First-principles data

KIn5S8 in C2/m, no. 12 by PBEsol -> a-axis lattice constant 18.98 Å, length of lattice vector b 3.848 Å, c lattice constant 9.197 Å
HfZrTiTe6 in Cm, no. 8 by r²SCAN+D3(BJ) -> a-axis lattice constant 15.02 Å, length of lattice vector b 3.907 Å, c lattice constant 9.516 Å, ρ_calc 6.765 g/cm3, nearest-neighbor distance averaged over all atoms 2.827 Å, interaxial angle β in the conventional cell 107.8 deg
SrGd2O4 in Fd-3m by PBEsol -> a-axis lattice constant 9.838 Å
Cs4CdNi3F12 in R-3m, no. 166 by r2SCAN -> a-axis lattice constant 6.201 Å, c lattice constant 29.95 Å [experiment: a = 6.21, c = 30 Å (diffraction)]
CuMoO4-III in P-1 by PBEsol (remark: not the ground state) -> a-axis lattice constant 4.700 Å, length of lattice vector b 4.844 Å, c lattice constant 5.870 Å [experiment: a = 4.737, b = 4.872, c = 5.864 Å (crystal structure determination, on the paper's own axes)]
CsC2N5 in C2/c, no. 15, carbon-site boron (B_{C}) (2-fold site), 1 out of 8 by r2SCAN -> a-axis lattice constant 8.462 Å, length of lattice vector b 11.15 Å, c lattice constant 6.902 Å, avg. dopant–NN distance 1.308 Å, volume change per atom 0.583 %
BaAu2Ga2 in I4/mmm, no. 139, gold-site palladium (Pd_{Au}), 1 out of 10 by r2SCAN -> a-axis lattice constant 4.560 Å, c lattice constant 11.10 Å, mean dopant-site bond length (CN = 5) 2.596 Å, volume change per atom -0.537 %
ScInGaN3 in Cm, no. 8, scandium-site hafnium (Hf_{Sc}) (site 1 of 2), 1 out of 6 by r2SCAN -> a-axis lattice constant 12.32 Å, length of lattice vector b 3.424 Å, c lattice constant 8.099 Å, mean dopant-site bond length (CN = 4) 2.058 Å, volume change per atom 0.974 %
TiCo2Al2 in R3m, no. 160 by PBEsol -> a-axis lattice constant 2.740 Å, c lattice constant 30.02 Å
In6TeS2Se3 in Cm, no. 8 by r²SCAN+D3(BJ) -> a-axis lattice constant 17.12 Å, length of lattice vector b 4.029 Å, c lattice constant 12.73 Å, ρ_calc 5.202 g/cm3, nearest-neighbor distance averaged over all atoms 2.603 Å, interaxial angle β in the conventional cell 125.7 deg
zirconium disilicide in C2/c, no. 15, silicon-site indium (In_{Si}) (next to 4 Si and 4 Zr), 1 out of 20 by r2SCAN -> a-axis lattice constant 3.715 Å, length of lattice vector b 14.93 Å, c lattice constant 3.682 Å, mean dopant-site bond length (CN = 8) 2.814 Å, volume change per atom 1.567 %
Hf6MnAs2 in P-62m, no. 189, arsenic-site silicon (Si_{As}), 1 out of 6 by r2SCAN -> a-axis lattice constant 7.361 Å, c lattice constant 3.650 Å, mean dopant-site bond length (CN = 9) 2.837 Å, volume change per atom 0.015 %
MnNiP in P-62m, Pt substituting for Ni, 11.1% Pt by PBEsol -> a-axis lattice constant 5.841 Å, c lattice constant 3.430 Å, mean dopant-site bond length (CN = 4) 2.344 Å, volume change per atom 2.675 %
C1b MnPtSn by r2SCAN -> a-axis lattice constant 6.209 Å, ρ_calc 10.23 g/cm3, nearest-neighbor distance averaged over all atoms 2.688 Å, Mn–neighbour distance averaged over the 4 closest atoms 2.688 Å [experiment: a = 6.263 Å (diffraction)]
MgCd2Te3 in Cmc2_1, no. 36 by HSE06 -> a-axis lattice constant 4.621 Å, length of lattice vector b 23.96 Å, c lattice constant 7.550 Å, ρ_calc 5.022 g/cm3, nearest-neighbor distance averaged over all atoms 2.813 Å, minimum interatomic distance 2.797 Å
ZrCo4Cu in F-43m, no. 216, copper-site gold (Au_{Cu}), 1 out of 4 by r2SCAN -> a-axis lattice constant 6.767 Å, mean dopant-site bond length (CN = 16) 2.861 Å, volume change per atom 1.411 %